{"compound": "Cr2GeN", "space_group": "P63/mmc", "method": "PBEsol", "net magnetic moment μ [μB per atom]": 0.19}
{"compound": "Co₇Sn", "space_group": "Fm-3m", "system": "same cell size and shape as Pd₇Sn", "method": "SCAN", "net magnetic moment μ [μB per atom]": 1.50}
{"compound": "Ti₆Co₅Fe", "space_group": "Immm", "method": "r2SCAN", "net magnetic moment μ [μB per atom]": 0.38}
{"compound": "FeAu", "space_group": "P4/mmm", "method": "r2SCAN+SOC", "net magnetic moment μ [μB per atom]": 1.55}
{"compound": "L10 NiFe", "system": "shear strain of +2.25% between the [001] and [110] directions", "method": "HSE06", "net magnetic moment μ [μB per atom]": 1.84, "expt.": "unstrained NiFe (alloy, Fm-3m): saturation moment per atom = 1.64 μB (magnetic induction)"}
{"compound": "Fe₃In", "space_group": "P6₃/mmc", "system": "parallel spin alignment", "method": "rMS-RPBEl", "net magnetic moment μ [μB per atom]": 1.86}
{"compound": "MnN (manganese mononitride)", "space_group": "I4/mmm", "system": "-1% (001) biaxial strain", "method": "PBEsol+SOC", "net magnetic moment μ [μB per atom]": 0.00}
{"compound": "FeB2", "space_group": "P6/mmm", "system": "on the lattice of AlB2", "method": "PBEsol", "net magnetic moment μ [μB per atom]": 0.91}
{"compound": "LaFe2AlO6", "space_group": "P4/mmm", "method": "revTPSS", "net magnetic moment μ [μB per atom]": 0.57}
{"compound": "NiVO₃", "space_group": "R-3", "method": "GAM", "remark": "doubtful", "net magnetic moment μ [μB per atom]": 0.20}
{"compound": "ScFe₅", "space_group": "P6/mmm", "system": "shear strain of +4.5% between the [1-100] and [11-20] directions", "method": "r2SCAN", "net magnetic moment μ [μB per atom]": 1.97}
{"compound": "Ni₄Co₂AuIn₃", "space_group": "Pm", "system": "+0.75% (001) biaxial strain", "method": "r2SCAN", "net magnetic moment μ [μB per atom]": 0.49}
{"compound": "Ba₆Ni₅O₁₅", "space_group": "R32", "system": "-1% (10-10) biaxial strain", "method": "AK13", "net magnetic moment μ [μB per atom]": 0.08}
{"compound": "HfMn2Ga5", "space_group": "I4/mmm", "system": "spins alternating (110) planes", "method": "BEEF-vdW", "net magnetic moment μ [μB per atom]": 0.00}
{"compound": "SrCuTiH₆", "space_group": "F-43m", "method": "r2SCAN", "net magnetic moment μ [μB per atom]": 0.11}
{"compound": "FeV₂Si₂", "space_group": "P4/mbm", "method": "PBEsol", "net magnetic moment μ [μB per atom]": 0.26}
{"compound": "CrO (chromous oxide)", "space_group": "P4₂/mmc", "system": "-1.6% (001) biaxial strain", "method": "r2SCAN", "net magnetic moment μ [μB per atom]": 0.00}
{"compound": "ScIrFeB2", "space_group": "I-4m2", "method": "BLYP", "net magnetic moment μ [μB per atom]": 0.37}
{"compound": "CrPt₃", "space_group": "I4/mmm", "system": "ferromagnetic (001) sheets with alternating magnetization", "method": "PBEsol", "net magnetic moment μ [μB per atom]": 0.00, "expt.": "CrPt3 (Pm-3m): net moment = 0.63 μB/atom (from the magnetisation, on an annealed alloy)"}
{"compound": "Mn₃S₂Te", "space_group": "P6₃mc", "system": "same cell size and shape as Mg₃S₂Te", "method": "HSE06", "net magnetic moment μ [μB per atom]": 2.50}
{"compound": "ZrFeCo₄", "space_group": "F-43m", "method": "LDA", "net magnetic moment μ [μB per atom]": 1.14}
{"compound": "CoCu₅", "space_group": "P2/m", "method": "PBEsol", "net magnetic moment μ [μB per atom]": 0.21}
{"compound": "CaCuF6", "space_group": "C2/m", "method": "HSE06", "net magnetic moment μ [μB per atom]": 0.12}
{"compound": "K2FeRuO6", "space_group": "R3m", "system": "-1.5% uniaxial strain along [0001]", "method": "r2SCAN", "net magnetic moment μ [μB per atom]": 0.18}